Compound, Symmetry, Case, Theory, Remark, Result, experimental value
VAlF5, Immm, -, DFT (r2SCAN), -, unit cell dimension a 3.537 Å; b-axis length 6.187 Å; c-axis length 7.595 Å; density ρ 3.455 g/cm^3; mean nearest-neighbour distance 1.826 Å, -
MgPtSi, Pnma, -, DFT (r2SCAN), -, unit cell dimension a 6.519 Å; b-axis length 4.066 Å; c-axis length 7.224 Å; density ρ 8.584 g/cm^3; mean nearest-neighbour distance 2.536 Å, "a = 6.532, b = 4.101, c = 7.175 Å (orthorhombic TiNiSi-type, 300 K, Pnma setting, powder XRD, on the paper's own axes)"
Ir2Co5, R-3m, (0001)-plane biaxial strain: +0.75%, DFT-PBEsol, -, unit cell dimension a 2.606 Å; c-axis length 42.49 Å; density ρ 13.54 g/cm^3; mean nearest-neighbour distance 2.473 Å; minimum first-shell distance around Co 2.415 Å; longest Co bond length in the first coordination shell 2.606 Å, -
PtB, R-3m, -, r2SCAN+rVV10, -, unit cell dimension a 3.067 Å; c-axis length 17.03 Å; density ρ 14.79 g/cm^3; mean nearest-neighbour distance 2.071 Å, "PtB (hexagonal, P63/mmc): density 17.25 g/cm³ (theoretical density from lattice)"
CoPdB2, P21/c, -, DFT-PBEsol, -, unit cell dimension a 6.177 Å; b-axis length 4.045 Å; c-axis length 5.690 Å; density ρ 8.734 g/cm^3; mean nearest-neighbour distance 1.967 Å; conventional-cell β 90.24 °, -
C8H10N2O6, P1, at a pressure of 4.5 GPa, HSE06+D3, -, unit cell dimension a 4.710 Å; b-axis length 4.950 Å; c-axis length 9.011 Å; density ρ 1.934 g/cm^3; mean nearest-neighbour distance 1.108 Å; minimum first-shell distance around C 1.074 Å, "C8H10N2O6 (P1): a = 4.918, b = 5.49, c = 9.532 Å (293 K, X-ray diffraction, on the paper's own axes)"
NbCo4Ti5, P4/mmm, at 6 GPa, DFT (r2SCAN), -, unit cell dimension a 2.951 Å; c-axis length 15.71 Å; density ρ 6.893 g/cm^3; mean nearest-neighbour distance 2.585 Å; minimum first-shell distance around Nb 2.849 Å; longest Nb bond length in the first coordination shell 2.951 Å, -
C10H9BrClNO2, P21, at a pressure of 4 GPa, HSE06+D3, -, unit cell dimension a 5.602 Å; b-axis length 7.189 Å; c-axis length 10.94 Å; density ρ 2.200 g/cm^3; mean nearest-neighbour distance 1.189 Å; minimum first-shell distance around C 1.078 Å, "C10H9BrClNO2 (P21): a = 5.928, b = 7.668, c = 11.353 Å (single crystal, 110 K, single-crystal X-ray diffraction, on the paper's own axes)"
LaNiO6I, P312, -, hybrid DFT (HSE06), -, unit cell dimension a 5.197 Å; c-axis length 5.156 Å; density ρ 5.789 g/cm^3; mean nearest-neighbour distance 1.956 Å, -
ordered Mg0.1Zn0.3Cd0.6S0.2Te0.8, P1, -, hybrid DFT (HSE06), -, unit cell dimension a 7.679 Å; b-axis length 7.680 Å; c-axis length 11.74 Å; density ρ 5.320 g/cm^3; mean nearest-neighbour distance 2.616 Å, -
Sc2Al3BN6, R3, (0001)-plane biaxial strain: +1%, DFT-PBEsol, -, unit cell dimension a 5.534 Å; c-axis length 14.49 Å; density ρ 3.443 g/cm^3; mean nearest-neighbour distance 1.808 Å; minimum first-shell distance around B 1.595 Å; longest B bond length in the first coordination shell 1.743 Å, -
CaSb, P63/mmc, (0001)-plane biaxial strain: +1.5%, DFT (r2SCAN), -, unit cell dimension a 4.863 Å, -
Li2SnTe3, Cm, Imm2 site ordering, hybrid DFT (HSE06), -, unit cell dimension a 7.852 Å; b-axis length 13.53 Å; c-axis length 4.449 Å; density ρ 4.396 g/cm^3; mean nearest-neighbour distance 2.732 Å, -
TiMoTaC3, P3m1, "ε_[0001] = -2%, uniaxial", DFT (r2SCAN), -, unit cell dimension a 3.122 Å; c-axis length 7.441 Å; density ρ 9.540 g/cm^3; mean nearest-neighbour distance 2.180 Å; minimum first-shell distance around Mo 2.181 Å; longest Mo bond length in the first coordination shell 2.194 Å, -
GaBN2, Aem2, -, r2SCAN+rVV10, -, unit cell dimension a 5.811 Å; b-axis length 6.116 Å; c-axis length 4.792 Å; density ρ 4.233 g/cm^3; mean nearest-neighbour distance 1.552 Å; minimum first-shell distance around B 1.454 Å, -
Ca3Ni8Cd, R3m, at a pressure of 5 GPa, DFT (r2SCAN), -, unit cell dimension a 4.904 Å; c-axis length 24.17 Å; density ρ 6.950 g/cm^3; mean nearest-neighbour distance 2.573 Å; average distance from the Cd site to its 16 nearest neighbors 2.892 Å, -
Cr3Au5, Cmmm, at a pressure of 6 GPa, DFT-PBEsol, not the ground state, unit cell dimension a 7.088 Å; b-axis length 8.373 Å; c-axis length 4.230 Å; density ρ 15.09 g/cm^3; mean nearest-neighbour distance 2.703 Å; minimum first-shell distance around Cr 2.638 Å, -
SrGeCl6, R-3m, -, DFT (r2SCAN), doubtful, unit cell dimension a 10.30 Å, -
ordered Sr0.5Ca0.5Pt2Sb2, P4mm, -, DFT (r2SCAN), -, unit cell dimension a 4.680 Å; c-axis length 10.53 Å; density ρ 10.04 g/cm^3; mean nearest-neighbour distance 2.798 Å; minimum first-shell distance around Sb 2.593 Å; longest Sb bond length in the first coordination shell 2.705 Å, -
V3RhPt4, Amm2, at a pressure of 8 GPa, DFT (r2SCAN), -, unit cell dimension a 4.345 Å; b-axis length 5.359 Å; c-axis length 9.450 Å; density ρ 15.64 g/cm^3; mean nearest-neighbour distance 2.647 Å; minimum first-shell distance around Pt 2.639 Å, -
Ti5WRe4, P4/mmm, at a pressure of 4 GPa, DFT (r2SCAN), -, unit cell dimension a 3.090 Å; c-axis length 15.58 Å; density ρ 13.04 g/cm^3; mean nearest-neighbour distance 2.671 Å; average distance from the Re site to its 8 nearest neighbors 2.671 Å, -
ordered Hg0.75Zn0.25S0.25Te0.75, R3m, -, hybrid DFT (HSE06), -, unit cell dimension a 8.902 Å; c-axis length 10.90 Å; density ρ 7.208 g/cm^3; mean nearest-neighbour distance 2.592 Å; minimum first-shell distance around Hg 2.652 Å; longest Hg bond length in the first coordination shell 2.869 Å, -
SbAs3Se6, P21/m, -, HSE06+D3, -, unit cell dimension a 11.58 Å; b-axis length 3.787 Å; c-axis length 12.12 Å; density ρ 5.368 g/cm^3; mean nearest-neighbour distance 2.497 Å; conventional-cell β 107.4 °, -
Zr2MnZn, P4/mmm, at a pressure of 5 GPa, DFT (r2SCAN), -, unit cell dimension a 4.501 Å; c-axis length 3.269 Å; density ρ 7.590 g/cm^3; mean nearest-neighbour distance 2.782 Å; minimum first-shell distance around Zr 2.782 Å; longest Zr bond length in the first coordination shell 2.782 Å, -